trigonal GeSi2 (P-3m1, #164), +0.5% biaxial strain in the (0001) plane by DFT-PBEsol → atomic volume 21 Å³ per atom
orthorhombic AgLiSe (Pmn21, #31) by DFT-r2SCAN → atomic volume 20 Å³ per atom
tetragonal Al5As3P2 (I-4m2, #119), at 1.5 GPa by WC → atomic volume 21 Å³ per atom
tetragonal AlNaSe2 (I-42d, #122) by DFT-PBEsol → atomic volume 26 Å³ per atom; vs measured: AlNaSe2 (C2/c): volume 24.88 Å³/atom (diffraction)
half-Heusler GePtTi, +1.5% biaxial strain in the (110) plane by DFT-r2SCAN → atomic volume 18 Å³ per atom
tetragonal AlGe2Sb (I-42d, #122), -0.8% biaxial strain in the (001) plane by DFT-PBEsol → atomic volume 26 Å³ per atom
monoclinic Al2As2Ga2PSb (P2, #3) by HISS → atomic volume 23 Å³ per atom
triclinic CuO6Sc3 (P-1, #2) by DFT-r2SCAN → atomic volume 11 Å³ per atom
monoclinic Br4HgPbTl2 (C2/m, #12), -2.25% biaxial strain in the (010) plane by PET-OMat-S (machine-learned potential) → atomic volume 36 Å³ per atom
rhombohedral Al4InN5 (R-3m, #166), -0.8% biaxial strain in the (0001) plane by DFT-PBEsol → atomic volume 9 Å³ per atom
tetragonal AgNaS (P4/nmm, #129) by r2SCAN0 → atomic volume 20 Å³ per atom
Ti2WRh (P4/mmm) by DFT-HSE06 → atomic volume 15 Å³ per atom
half-Heusler lithium zinc arsenide, -2% uniaxial strain along [110] by DFT-r2SCAN → atomic volume 17 Å³ per atom
orthorhombic Hf2N2TiZr (Amm2, #38) by DFT-PBEsol → atomic volume 14 Å³ per atom
tetragonal AuTiZr2 (P4/mmm, #123), -0.8% biaxial strain in the (100) plane by optB86b-vdW → atomic volume 20 Å³ per atom
monoclinic AlGa3NP3 (Pm, #6) by MACE-MPA-0 (machine-learned potential) → atomic volume 18 Å³ per atom
monoclinic CSi3 (C2/m, #12) by DFT-PBEsol → atomic volume 15 Å³ per atom
orthorhombic MgS3Sn2 (Immm, #71) by AM05 → atomic volume 22 Å³ per atom
ScInAlN3 (P3m1), -1.5% uniaxial strain along [1-100] by DFT (LDA) → atomic volume 10 Å³ per atom
Cu2CdSiSSe3 (Cm), -1.6% uniaxial strain along [100] by DFT-PBEsol → atomic volume 21 Å³ per atom
tetragonal Cs2I4Mg (I4/mmm, #139) by DFT-PBEsol → atomic volume 45 Å³ per atom
orthorhombic Sb2Sc3Se (Immm, #71), -1.2% uniaxial strain along [100] by PET-OMAD-S (machine-learned potential) → atomic volume 23 Å³ per atom
chalcopyrite cadmium tin arsenide (I-42d, #122) by DFT-HSE06 → atomic volume 28 Å³ per atom
orthorhombic AsCa2ClMg2Se2 (Imm2, #44) by HSE03 → atomic volume 24 Å³ per atom